At the GGA-PBEsol level, CrS₂ (space group Fd3̄m) (ε_biax = +3% in the (001) plane) shows a volume of 17.2 Å^3/atom. At the PET-OMat-S (machine-learned potential) level, CuAl (space group Pm3̄m) shows a volume of 13.2 Å^3/atom. Measurements on CuAl (C2/m) find a volume of 14.03 Å³/atom (diffraction). At the LAK level, SrPbTi₂O₆ (space group P4/mmm) (P = 6 GPa) shows a volume of 12.0 Å^3/atom. At the GGA-PBEsol level, D023 MnPd₃ (space group I4/mmm) (FM state) shows a volume of 14.4 Å^3/atom. In experiments on MnPd3 (I4/mmm), the volume is 14.83 Å³/atom (diffraction). According to PET-MAD-S 1.6 (machine-learned potential), CaF2-type NiSi₂ has a volume of 12.9 Å^3/atom. Experiment gives it a volume of 13.17 Å³/atom (diffraction). According to GGA-PBE, La₃Co₂Ni₁₁Si₂ (space group Cmmm) has a volume of 14.4 Å^3/atom. According to MACE-MPA-0 (machine-learned potential), Cr5Te8 (space group P-3m1) (at 0.5 GPa) has a volume of 25.6 Å^3/atom. At the GFN1-xTB (tight binding) level, SnGeSi (space group Imm2) (-0.8% biaxial strain in the (100) plane) shows a volume of 25.5 Å^3/atom.